compound & symmetry & case & method & result & expt. \\
\hline
NaRbBi2Te4 & C2 & - & SevenNet-0 (machine-learned potential) & average volume per atom 40.3 A^3/atom & - \\
HgSnS2 & P4/mmm & - & rVV10 & average volume per atom 23.6 A^3/atom & - \\
CaRuRhAs2 (calcium ruthenium rhodium arsenide) & I-4m2 & - & GGA-PBEsol & lowest ω_opt(Γ) (< 0 if imaginary) 126.2 1/cm; e-ph resistivity at 300 K (I ∥ ab) 50.78 micro-ohm cm; phonon contribution to the c-axis resistivity at 300 K 22.30 micro-ohm cm; EPC constant λ 0.464; mean free path of electrons at 300 K 5.508 nm & - \\
AlIn4P4As & Imm2 & - & GGA-PBEsol & average volume per atom 24.8 A^3/atom & - \\
fluorite-type PtAl2 & Fm-3m & +1.2% uniaxial strain along [111] & MS1 & average volume per atom 17.2 A^3/atom & unstrained PtAl2 (Fm-3m): volume = 17.20 Å³/atom (diffraction) \\
beta-SiC & - & - & AK13 & mean high-frequency relative permittivity 6.386; polarization-averaged long-wavelength refractive index 2.527; linear birefringence (e-ray index minus o-ray index) 0.000 & electronic permittivity = 6.52 (3C), refractive index = 2.63 (3C (β), at 671 nm, approximate); SiC (α (4H or 6H)): size of the birefringence = 0.043 (single crystal, at 589 nm) \\
InBPAs & Pmm2 & - & MS-PBEl & density of states within about 0.2 eV of the Fermi energy 0.034 states/eV per atom & - \\
intermetallic Nb2Co5Rh & I4/mmm & - & r²SCAN & heat of formation -0.07 eV/atom & - \\
ilmenite CdSnO3 & R-3 & - & HSE & heat of formation -1.46 eV/atom & - \\
Sr2F2ClBr & P4mm & - & GGA-PBEsol & bulk elastic modulus 48 GPa & - \\
Sn2S3Se & Imm2 & - & r²SCAN & calculated smallest direct gap 1.054 eV & - \\
MgB2SeS3 & Cm & - & AFQMC & E_coh per atom 4.303 eV/atom & - \\